First-principles data

formula & space group & case & functional & volume per atom [Å³ per atom] & lab value \\
\hline
zinc blende HgO & - & - & DFT-r2SCAN & 18.0 & HgO (Imm2): volume = 16.13 Å³/atom (diffraction) \\
LaCo3B4O12 & R32 & - & LDA+U & 8.9 & - \\
scheelite-type HfSiO$_{4}$ & I4$_{1}$/a & - & DFT-PBEsol & 9.6 & HfSiO4 (I41/amd): volume = 10.73 Å³/atom (diffraction) \\
beta′-AgZn & Pm$\bar{3}$m & - & PET-OMat-S (machine-learned potential) & 16.1 & volume = 15.72 Å³/atom (diffraction) \\
Ti$_{2}$CoCu & P2$_{1}$/m & - & EAM (force field) & 14.5 & - \\
ScInN$_{2}$ & R$\bar{3}$m & under biaxial strain of +1.5% in the (0001) plane & DFT-PBEsol & 12.1 & - \\
Ba3In2O5F2 & I4/mmm & - & DFT-r2SCAN & 16.7 & - \\
In$_{3}$N$_{2}$Sb & Imm2 & - & DFT-PBEsol & 20.2 & - \\
GeSi$_{5}$ & Imm2 & under 2 GPa & GFN1-xTB (tight binding) & 21.9 & - \\
Fe2PtPdNi4 & Pmmm & - & DFT-PBEsol & 11.9 & - \\
NbMo$_{3}$ & Pm$\bar{3}$n & - & DFT-PBEsol & 16.1 & - \\
WSe$_{3}$ & Pm$\bar{3}$m & - & DFT-r2SCAN & 29.6 & - \\
Si$_{5}$Ge$_{4}$Sn & R3m & under 4 GPa & DFT-PBEsol & 21.3 & - \\
LuGa$_{2}$AlO$_{6}$ & Cm & under 3 GPa & PET-OMat-S+D3(BJ) (machine-learned potential) & 11.5 & - \\
Ti$_{2}$TaMoSi$_{4}$ & Pmm2 & - & DFT-r2SCAN & 15.0 & - \\
HfSnO$_{4}$ & Cmmm & - & DFT-PBEsol & 12.3 & - \\
Li$_{2}$Fe$_{3}$TeO$_{8}$ & P6$_{3}$mc & under biaxial strain of +1.5% in the (0001) plane & DFT-PBE & 11.1 & - \\
TiNbAlC & P$\bar{3}$m1 & - & DFT-PBE & 14.4 & - \\
rock-salt AgCl & Fm-3m & +0.8% uniaxial strain along [001] & GFN1-xTB (tight binding) & 21.8 & unstrained AgCl (Fm-3m): volume = 21.33 Å³/atom (diffraction) \\
GaAlAs$_{2}$ & P3m1 & - & DFT-PBEsol & 23.4 & - \\
BiSbSeTe$_{2}$ & Imm2 & - & DFT-PBEsol & 29.8 & - \\
Mg3SeTe2 & Imm2 & +3% uniaxial strain along [100] & DFT (LDA) & 30.7 & - \\
CoNi$_{4}$Cu$_{5}$ & P$\bar{6}$m2 & - & PET-MAD-S 1.6 (machine-learned potential) & 10.8 & - \\
anatase-type ZrO$_{2}$ & - & under biaxial strain of -3% in the (110) plane & DFT (LDA) & 13.6 & unstrained ZrO2 (P21/c): volume = 11.70 Å³/atom (diffraction) \\